NaNbS2 [P6_3/mmc], +3% biaxial strain in the (10-10) plane
functional: revPBE
remark: without LO-TO splitting
highest Γ-point phonon frequency: 385 cm^-1

Al3GaN4 [Pm-3m], at 8 GPa
functional: revPBE
remark: without LO-TO splitting
highest Γ-point phonon frequency: 683 cm^-1

WMoSe4, free-standing 2D crystal
functional: Stillinger-Weber (force field)
remark: without LO-TO splitting
highest Γ-point phonon frequency: 392 cm^-1

HgSnCO [R3m], +1.8% shear strain between [1-100] and [0001]
functional: PBE
remark: without LO-TO splitting
highest Γ-point phonon frequency: 568 cm^-1

SnGe [F-43m], at 4 GPa
functional: PBEsol
remark: without LO-TO splitting
highest Γ-point phonon frequency: 250 cm^-1

open-framework Si (Si24) [Cmcm], -1.5% biaxial strain in the (001) plane
functional: spline MEAM (force field)
remark: without LO-TO splitting
highest Γ-point phonon frequency: 614 cm^-1
experimental value: unstrained Si (Fd-3m): highest zone-centre phonon 520 cm⁻¹ (Raman scattering)

Hg3S2Te [P3m1]
functional: r2SCAN
remark: without LO-TO splitting
highest Γ-point phonon frequency: 268 cm^-1

Zn7S6Se [Imm2]
functional: Stillinger-Weber (force field)
remark: without LO-TO splitting
highest Γ-point phonon frequency: 468 cm^-1

CaHBr [P4/nmm]
functional: revPBE+D3(BJ)
remark: doubtful: it relaxed to a cell whose proportions differ from the given one's by over 8%; without LO-TO splitting
highest Γ-point phonon frequency: 1013 cm^-1

Ga3PAs2 [P3m1]
functional: GFN1-xTB (tight binding)
remark: without LO-TO splitting
highest Γ-point phonon frequency: 312 cm^-1

wurtzite InAs [P63mc], +1% biaxial strain in the (0001) plane, other dimensions held
functional: GFN1-xTB (tight binding)
remark: without LO-TO splitting
highest Γ-point phonon frequency: 225 cm^-1
experimental value: InAs (P63mc): highest zone-centre phonon 217.2 cm⁻¹ (nanostructure, 78 K, Raman scattering)

NaMgF3 [Pnma], +1.5% biaxial strain in the (001) plane
functional: PBEsol
remark: without LO-TO splitting
highest Γ-point phonon frequency: 474 cm^-1

AgCuPdSb [F-43m], on the lattice of AgCuPdAl
functional: PBEsol
remark: without LO-TO splitting
highest Γ-point phonon frequency: 211 cm^-1

Mg2AgPt [Fm-3m], at 8 GPa
functional: PET-OMAD-S (machine-learned potential)
remark: without LO-TO splitting
highest Γ-point phonon frequency: 319 cm^-1

ScAlN2 [P3m1], on the lattice of ScGaN2
functional: PBEsol
remark: without LO-TO splitting
highest Γ-point phonon frequency: 636 cm^-1

ZrAl [P4/mmm]
functional: PBEsol
remark: without LO-TO splitting
highest Γ-point phonon frequency: 285 cm^-1

ZnMnNiO4 [Imma]
functional: PET-OMat-S (machine-learned potential)
remark: without LO-TO splitting
highest Γ-point phonon frequency: 640 cm^-1

InGaPAs [R3m], +1.2% biaxial strain in the (0001) plane
functional: PET-MAD-S 1.6 (machine-learned potential)
remark: without LO-TO splitting
highest Γ-point phonon frequency: 319 cm^-1

AuScBr4 [C2/m]
functional: PET-OMat-S+D3(BJ) (machine-learned potential)
remark: without LO-TO splitting
highest Γ-point phonon frequency: 263 cm^-1

HgZnTe2 [P-4m2]
functional: PBE
remark: without LO-TO splitting
highest Γ-point phonon frequency: 157 cm^-1

C, free-standing 2D crystal, -1% uniaxial strain in its plane, at right angles to a shortest lattice vector
functional: rSCAN
remark: doubtful: the k-mesh, or the interpolation on it, may be too coarse; without LO-TO splitting
highest Γ-point phonon frequency: 1656 cm^-1

Ba2PCl [R-3m], +4.5% uniaxial strain along [1-100]
functional: LDA
remark: without LO-TO splitting
highest Γ-point phonon frequency: 214 cm^-1

Mn2NiSn [Ama2]
functional: PET-OMat-S (machine-learned potential)
remark: without LO-TO splitting
highest Γ-point phonon frequency: 271 cm^-1

Ge3Si [P-6m2], -2% uniaxial strain along [0001]
functional: PET-OMAD-S (machine-learned potential)
remark: without LO-TO splitting
highest Γ-point phonon frequency: 457 cm^-1

CdGe2SiS5 [Cm]
functional: PET-OMat-S (machine-learned potential)
remark: without LO-TO splitting
highest Γ-point phonon frequency: 491 cm^-1

HgZn [P4/mmm]
functional: LDA
remark: without LO-TO splitting
highest Γ-point phonon frequency: 107 cm^-1

MgO [F-43m], on the lattice of ZnO
functional: PBE
remark: without LO-TO splitting
highest Γ-point phonon frequency: 488 cm^-1
experimental value: unstrained MgO (rocksalt, Fm-3m): highest zone-centre phonon 396 cm⁻¹ (single crystal, 300 K, infrared spectroscopic ellipsometry)

Fe3Sn [Fm-3m]
functional: PET-OMat-S (machine-learned potential)
remark: without LO-TO splitting
highest Γ-point phonon frequency: 241 cm^-1

CuAu-I ordered InGaAs2, +0.75% biaxial strain in the (001) plane
functional: vdW-DF-C09
remark: without LO-TO splitting
highest Γ-point phonon frequency: 233 cm^-1

Sc2PtLi [Fm-3m], on the lattice of Sc2PtGa
functional: PBE
remark: without LO-TO splitting
highest Γ-point phonon frequency: 363 cm^-1

Ag2SnTe3 [Cc]
functional: MACE-MPA-0 (machine-learned potential)
remark: without LO-TO splitting
highest Γ-point phonon frequency: 163 cm^-1

CsCl [Pm-3m], -4.5% biaxial strain in the (110) plane, other dimensions held
functional: AM05
remark: without LO-TO splitting
highest Γ-point phonon frequency: 128 cm^-1
experimental value: CsCl (Pm-3m): highest zone-centre phonon 101 cm⁻¹ (film, far-infrared transmission)